Formula	Space group	System	Functional	Remark	Result	experimental value
C3H6N10O3	P1, No. 1	under 6 GPa pressure	rVV10	-	hole mass (harmonic mean over directions) 1.802 m_e	-
C6MoSi4Zr	Pmm2, No. 25	-	MACE-MPA-0 (machine-learned potential)	-	lowest optical phonon at the zone centre (negative if imaginary) 31.93 cm⁻¹	-
Co2NiPdPt2	P4mm, No. 99	(001) in-plane biaxial strain of +1.5%	AM05	-	density of states within about 0.2 eV of the Fermi level 1.138 states/eV per atom; spin polarisation near the Fermi level -65.82 %; largest spin moment on one atom 2.023 μB	-
C9H5N	P-1, No. 2	under 1.5 GPa pressure	r²SCAN+D3(BJ)	-	calculated band gap 3.0 eV	-
LaPtSiSn	Cmcm, No. 63	-	r²SCAN+SOC	doubtful: it includes the strain energy of another functional's geometry	formation energy -1.0 eV per atom	-
GdHS	P4/nmm, No. 129	under 6 GPa pressure	BEEF-vdW	-	calculated band gap 0.0 eV	-
LaTaO4	Cmc21	+0.75% shear strain between [001] and [100]	HSE	-	calculated band gap 5.0 eV	-
ILiNi2O6	R3, No. 146	-	r²SCAN	-	calculated band gap 1.9 eV	-
AlPtZr	P-62m, No. 189	-	HSE	-	volume 18 Å³ per atom	-
B4CrMoNb4	P4/m, No. 83	-	OFR2	-	density of states within about 0.2 eV of the Fermi level 0.333 states/eV per atom	-
BiIn2O6Sc	P-6m2, No. 187	same cell size and shape as YBiIn2O6	HSE	-	mean distance to the nearest neighbour 2.172 Å; mean distance from the Sc site to its 6 nearest neighbours 2.283 Å	-
2H-CuO2Y	-	(10-10) in-plane biaxial strain of -1.2%	LAK	doubtful	hole mass (harmonic mean over directions) 3.602 m_e	-
Li2O	Pnma	+3% biaxial strain in the (100) plane	HSE	-	longest distance from Li to its first shell of neighbours 2.037 Å; strain normal to the (100) plane -0.828 %	-
ordered HgS0.5Se0.5	R3m, No. 160	R3m ordered phase, 25% dissimilar pairs	HSE	-	calculated band gap 0.0 eV	-
Al2As3In2N	Pmm2, No. 25	same cell size and shape as In2Al2NP3	GGA-PBEsol	-	density of states within about 0.2 eV of the Fermi level 0.033 states/eV per atom	-
C11b Cr2Al	I4/mmm	at 4 GPa	HSE	-	density of states within about 0.2 eV of the Fermi level 0.455 states/eV per atom; mean Fermi velocity 5.027 10⁵ m/s	-
KOS2V2	P4/mmm, No. 123	-	r²SCAN+SOC	-	density of states within about 0.4 eV of the Fermi level 0.296 states/eV per atom; largest spin moment on one atom 1.985 μB; largest orbital moment on one atom, in size 0.014 μB	-
Pb2Rh6SnTi3	Immm, No. 71	-	HSE	-	density of states within about 0.4 eV of the Fermi level 0.271 states/eV per atom	-
CdPbS2	P4/mmm, No. 123	-	LDA	-	density of states within about 0.2 eV of the Fermi level 0.153 states/eV per atom; mean Fermi velocity 6.995 10⁵ m/s	-
Ca2Ga4O9Sr	R32, No. 155	same cell size and shape as SrCa2In4O9	GGA-PBEsol	-	electron effective mass 0.25 electron masses	-
Ga2Y9Zn	Cmmm, No. 65	-	HSE	-	volume 29 Å³ per atom	-
F2HLi	R-3m, No. 166	(11-20) in-plane biaxial strain of +3%	GGA-PBEsol	-	static dielectric constant 9	-
TeZr2	Cmcm, No. 63	(010) in-plane biaxial strain of +1.5%	MACE-MPA-0 (machine-learned potential)	-	energy relative to the unstrained cell 4.921 meV/atom; mean in-plane stress, positive in tension 2.345 GPa	-
Fe4MoV5	P4/mmm, No. 123	-	r²SCAN	doubtful	lowest optical phonon at the zone centre (negative if imaginary) 71.86 cm⁻¹	-
H6SnZn	R-3, No. 148	-	GGA-PBEsol	-	formation energy 0.3 eV per atom	-
BaSr2Te4Zn	P2/m, No. 10	-	GGA-PBEsol	-	formation energy -1.2 eV per atom	-
ordered CdSn0.5Ge0.5As2	C2, No. 5	-	r²SCAN	-	energy relative to the I-42m order -40.88 meV/atom	-
ordered ZnSiAs0.5PSb0.5	P1, No. 1	-	GGA-PBEsol	-	formation energy -0.2 eV per atom	-
rock-salt CNb	Fm-3m, No. 225	-	optB88-vdW	-	volume 11 Å³ per atom	volume 11.16 Å³/atom (diffraction)
beta-MnO2	-	ε_biax = +1.5% in the (001) plane, all other strains zero	HSE	-	mean distance to the nearest neighbour 1.876 Å; shortest distance from Mn to its first shell of neighbours 1.876 Å; longest distance from Mn to its first shell of neighbours 1.918 Å	-
C3Ti2V2	R3m, No. 160	under 3 GPa pressure	GGA-PBEsol	-	density of states within about 0.2 eV of the Fermi level 0.480 states/eV per atom	-
Fe5Mn2Ni	P4mm, No. 99	-	MACE-MPA-0 (machine-learned potential)	without LO-TO splitting	highest zone-center phonon 229 cm⁻¹	-